crystal  space group  system  functional  remark  result  measured
ZnCu2SiS4  Pmn2_1  In incorporated on the Zn sublattice (In_{Zn}), site fraction 1/4  HSE06  -  computed widest gap near the Fermi level 1.012 eV; computed gap between filled and empty levels 0.552 eV; net spin moment of the cell 1 μB; largest spin moment on one atom 0.261 μB  undoped ZnCu2SiS4 (orthorhombic, wurtzite-derived, Pmn21): band gap = 2.94 eV
α-cristobalite BeF2  P4_12_12  -  DSH  -  computed widest gap near the Fermi level 15.72 eV; computed gap between filled and empty levels 15.72 eV  -
BaH2TeO2F4  Pmn21  Al substituting for Te, 1 in 4  RS-DDH  doubtful  computed widest gap near the Fermi level 3.808 eV  undoped BaH2TeO2F4 (Pmn21): optical gap = 5.9 eV
Zn5HgTe6  P-4m2  Sb incorporated on the Te sublattice (Sb_{Te}) (site 2 of 3), site fraction 1/12  r2SCAN  -  computed widest gap near the Fermi level 1.044 eV; computed gap between filled and empty levels 0.000 eV  -
ZnSrC2N4  P2_1/m  -  HSE06  -  computed widest gap near the Fermi level 4.370 eV; computed gap between filled and empty levels 4.370 eV  -
LuYLa2O6  R3  neutral Lu antisite on the La site (Lu_{La}) (site 2 of 2), supercell size: 30 atoms  HSE06  -  computed widest gap near the Fermi level 5.456 eV; computed gap between filled and empty levels 5.456 eV  -
Al4GaBN6  P3  neutral Ga-site vacancy (V_{Ga}), supercell size: 72 atoms  GW (G0W0 from r²SCAN)  -  computed widest gap near the Fermi level 2.921 eV; computed gap between filled and empty levels 1.624 eV  -
SiSe2  Ibam  Sn substituting for Si, 10% Sn  r²SCAN+D3(BJ)  doubtful: it relaxed to a cell whose proportions differ from the given one's by over 8%  computed widest gap near the Fermi level 1.881 eV; computed gap between filled and empty levels 1.881 eV  undoped SiSe2 (phase not stated): band gap = 2.4 eV
Ga2AgNaS4  I-4  neutral S antisite on the Ag site (S_{Ag}), supercell size: 32 atoms  PBEsol  -  computed widest gap near the Fermi level 0.904 eV; computed gap between filled and empty levels 0.418 eV  -
ordered Sn0.5Ge0.5O  P4/nmm  -  rVV10  -  computed widest gap near the Fermi level 1.064 eV; computed gap between filled and empty levels 1.064 eV  -
Th2S2SeH2  -  As incorporated on the Se sublattice (As_{Se}) in a sheet, site fraction 1/4  HSE06  -  computed widest gap near the Fermi level 2.564 eV; computed gap between filled and empty levels 0.665 eV; net spin moment of the cell 1 μB; largest spin moment on one atom 0.240 μB  -
rocksaline MoMgN2  -  -  r²SCAN+rVV10  -  computed widest gap near the Fermi level 0.860 eV; computed gap between filled and empty levels 0.860 eV  -
double perovskite PtCoLa2O6  -  neutral interstitial H (H_{i}), supercell size: 40 atoms  PBEsol  doubtful  computed widest gap near the Fermi level 0.272 eV  -
anticotunnite Li2O  -  -  LDA+U  -  computed widest gap near the Fermi level 5.763 eV; computed gap between filled and empty levels 5.763 eV  Li2O (Fm-3m): optical gap = 6.6 eV (optical absorption)
beta-Ga2O3  C2/m  Ni incorporated on the Ga sublattice (Ni_{Ga}) (4-fold site), site fraction 1/12  DD-r²SCANH  -  computed widest gap near the Fermi level 4.423 eV; computed gap between filled and empty levels 4.423 eV; net spin moment of the cell 3 μB; largest spin moment on one atom 2.163 μB  undoped Ga2O3 (β, C2/m): band gap = 5.0 eV
wolframite-type WMgO4  -  Sr incorporated on the W sublattice (Sr_{W}), site fraction 1/8  HSEsol  -  computed widest gap near the Fermi level 2.523 eV; computed gap between filled and empty levels 2.523 eV; net spin moment of the cell 4 μB; largest spin moment on one atom 0.843 μB  WMgO4 (P2/c): optical gap = 4.17 eV (at an unstated temperature, by ultraviolet–visible spectroscopy, on a sample made by solid-state reaction)
CsO3Br  R3m  Se incorporated on the Br sublattice (Se_{Br}), site fraction 1/9  AM05  -  computed widest gap near the Fermi level 3.447 eV; computed gap between filled and empty levels 0.694 eV  -
kesterite-type SnZnCu2S4  -  -  GW (G0W0 from r²SCAN)  -  computed widest gap near the Fermi level 0.604 eV; computed gap between filled and empty levels 0.604 eV  -
TaK7As4  Pmn2_1  neutral As-site vacancy (V_{As}) (6-fold site), supercell size: 24 atoms  HSE06  -  computed widest gap near the Fermi level 0.452 eV; computed gap between filled and empty levels 0.400 eV; net spin moment of the cell 1 μB; largest spin moment on one atom 0.227 μB  undoped TaK7As4 (Pmn21): band gap = 1.8 eV
PtZnLa2O6  C2/m  Li incorporated on the Zn sublattice (Li_{Zn}), site fraction 1/4  PBEsol  -  computed widest gap near the Fermi level 1.792 eV; computed gap between filled and empty levels 0.000 eV  -
Bi2Sb2STe5  -  neutral Sb-on-Te antisite (site 1 of 5) in a sheet, 20-atom cell  r2SCAN  -  computed widest gap near the Fermi level 0.864 eV; computed gap between filled and empty levels 0.000 eV  -
RhZnScO4  Imma  Ru incorporated on the Rh sublattice (Ru_{Rh}), site fraction 1/4  r²SCAN+rVV10  -  computed widest gap near the Fermi level 0.446 eV; computed gap between filled and empty levels 0.446 eV  -
ordered Rb0.5K0.5LiSe  P4mm  Bi incorporated on the Se sublattice (Bi_{Se}) (site 2 of 2), site fraction 1/8  LDA  -  computed widest gap near the Fermi level 1.210 eV; computed gap between filled and empty levels 0.000 eV  -
Pt2ZrS2Se4  Cm  -  LDA  -  computed widest gap near the Fermi level 0.476 eV; computed gap between filled and empty levels 0.476 eV  -
MnHfAs2O8  I-4m2  neutral O vacancy (2-fold site), 36-atom cell  HSE06  not the ground state  computed widest gap near the Fermi level 3.590 eV; computed gap between filled and empty levels 3.590 eV; net spin moment of the cell 15 μB; largest spin moment on one atom 4.472 μB  -
γ-PbGe4O9  -  -  HSE06  -  computed widest gap near the Fermi level 5.332 eV; computed gap between filled and empty levels 5.332 eV  -
ordered Hg0.5Zn0.5Se  P3m1  neutral Hg self-interstitial (Hg_{i}), supercell size: 48 atoms  r²SCAN+D3(BJ)  -  computed widest gap near the Fermi level 0.289 eV; computed gap between filled and empty levels 0.289 eV  -
ordered Cd0.25Zn0.75S0.5Te0.5  P3m1  Se incorporated on the Te sublattice (Se_{Te}) (site 1 of 2), site fraction 1/8  PBE0  -  computed widest gap near the Fermi level 2.019 eV; computed gap between filled and empty levels 2.019 eV  -
ZrTiGe2O8  Cm  neutral O vacancy (site 2 of 8), 36-atom cell  HSE06  -  computed widest gap near the Fermi level 3.122 eV; computed gap between filled and empty levels 3.122 eV  -
HgAgSI  Pmma  -  r²SCAN+D4  -  computed widest gap near the Fermi level 1.584 eV; computed gap between filled and empty levels 1.584 eV  -
Si5C7  Pm  -  PBEsol  -  computed widest gap near the Fermi level 0.300 eV; computed gap between filled and empty levels 0.300 eV  -
ZrMg6O8  Fm-3m  S incorporated on the O sublattice (S_{O}) (5-fold site), site fraction 1/32  r²SCAN+D3(BJ)  -  computed widest gap near the Fermi level 4.354 eV; computed gap between filled and empty levels 4.354 eV  -